{"compound": "ZrPtS4", "system": "nanosheet", "method": "DFT-PBEsol", "remark": "without LO-TO splitting", "top zone-centre optical mode [cm-1]": 335}
{"compound": "GaAlP2", "space_group": "P-4m2", "system": "on the lattice of GaAlAs2", "method": "DFT-PBE", "remark": "without LO-TO splitting", "top zone-centre optical mode [cm-1]": 364}
{"compound": "2H-WSe2", "space_group": "P63/mmc", "system": "-3.6% uniaxial strain along [0001]", "experimental value": "unstrained WSe2 (P63/mmc): highest zone-centre phonon 310 cm⁻¹ (resonant Raman scattering)", "method": "optB88-vdW", "remark": "without LO-TO splitting", "top zone-centre optical mode [cm-1]": 298}
{"compound": "RuFeTe2Se2", "space_group": "P2/m", "system": "biaxially strained by +0.5% in the (100) plane", "method": "PET-OMat-S (machine-learned potential)", "remark": "without LO-TO splitting", "top zone-centre optical mode [cm-1]": 279}
{"compound": "Ge3N4", "space_group": "P31c", "experimental value": "Ge3N4 (Fd-3m): highest zone-centre phonon 854 cm⁻¹ (polycrystal, Raman)", "method": "PET-OMat-S (machine-learned potential)", "remark": "without LO-TO splitting", "top zone-centre optical mode [cm-1]": 850}
{"compound": "bismuth antimonide", "space_group": "R3m", "system": "[0001] axis strained uniaxially by +4.5%", "method": "DFT (LDA)", "remark": "without LO-TO splitting", "top zone-centre optical mode [cm-1]": 129}
{"compound": "Ruddlesden-Popper Sr2HfO4", "space_group": "I4/mmm", "method": "optB88-vdW", "remark": "without LO-TO splitting", "top zone-centre optical mode [cm-1]": 610}
{"compound": "ordered CdS0.25Se0.5Te0.25", "space_group": "P3m1", "method": "SevenNet-0 (machine-learned potential)", "remark": "without LO-TO splitting", "top zone-centre optical mode [cm-1]": 246}
{"compound": "Nb3VC2", "space_group": "P3m1", "system": "+3.6% shear strain between [0001] and [11-20]", "method": "DFT-PBE", "remark": "without LO-TO splitting", "top zone-centre optical mode [cm-1]": 637}
{"compound": "ordered Sn0.5Si0.5O2", "space_group": "Cmmm", "system": "biaxially strained by +0.75% in the (010) plane", "method": "DFT-PBEsol", "remark": "without LO-TO splitting", "top zone-centre optical mode [cm-1]": 812}
{"compound": "Ti2Mo2C3", "space_group": "R3m", "method": "PET-OMat-S (machine-learned potential)", "remark": "without LO-TO splitting", "top zone-centre optical mode [cm-1]": 669}
{"compound": "lanthanum(III) fluoride", "space_group": "Pnma", "method": "DFT-PBE", "remark": "without LO-TO splitting", "top zone-centre optical mode [cm-1]": 432}
{"compound": "Au2CuInSn4", "space_group": "Pmn21", "method": "PET-MAD-S 1.6 (machine-learned potential)", "remark": "without LO-TO splitting", "top zone-centre optical mode [cm-1]": 194}
{"compound": "PtAl2", "space_group": "P4/mmm", "method": "MACE-MPA-0 (machine-learned potential)", "remark": "doubtful: it relaxed to a cell whose proportions differ from the given one's by over 8%; without LO-TO splitting", "top zone-centre optical mode [cm-1]": 336}
{"compound": "ordered InSe0.25S0.75", "space_group": "P3m1", "method": "PET-OMAD-S+D3(BJ) (machine-learned potential)", "remark": "without LO-TO splitting", "top zone-centre optical mode [cm-1]": 295}
{"compound": "hexagonal-diamond germanium", "experimental value": "highest zone-centre phonon 299 cm⁻¹ (4-layer polytype, powder, Raman)", "method": "DFT-PBE", "remark": "without LO-TO splitting", "top zone-centre optical mode [cm-1]": 273}
{"compound": "magnesium metagermanate", "space_group": "Cm", "experimental value": "MgGeO3 (R-3): highest zone-centre phonon 722 cm⁻¹ (powder, Raman and infrared spectroscopy)", "method": "rigid-ion Morse (force field)", "remark": "without LO-TO splitting", "top zone-centre optical mode [cm-1]": 917}
{"compound": "ordered W0.5Mo0.5O3", "space_group": "P4/nmm", "method": "DFT-PBE", "remark": "without LO-TO splitting", "top zone-centre optical mode [cm-1]": 1019}
{"compound": "AlCu", "space_group": "P4/mmm", "method": "EAM (force field)", "remark": "doubtful: it relaxed to a cell whose proportions differ from the given one's by over 8%; without LO-TO splitting", "top zone-centre optical mode [cm-1]": 319}
{"compound": "TaMoW2", "space_group": "Pmmm", "method": "PET-MAD-S 1.6 (machine-learned potential)", "remark": "without LO-TO splitting", "top zone-centre optical mode [cm-1]": 223}
{"compound": "La2MoO6", "space_group": "R-3", "method": "DFT-PBE", "remark": "without LO-TO splitting", "top zone-centre optical mode [cm-1]": 783}
{"compound": "ordered In0.5GaAl0.5O3", "space_group": "R3", "system": "(0001) in-plane biaxial strain of +2.4%, no out-of-plane cell relaxation", "method": "DFT-PBEsol", "remark": "without LO-TO splitting", "top zone-centre optical mode [cm-1]": 616}
{"compound": "CsPbIF2", "space_group": "P4/mmm", "method": "AM05", "remark": "without LO-TO splitting", "top zone-centre optical mode [cm-1]": 110}
{"compound": "ordered FeSe0.5Te0.5", "space_group": "P-3m1", "method": "PET-OMat-S (machine-learned potential)", "remark": "without LO-TO splitting", "top zone-centre optical mode [cm-1]": 226}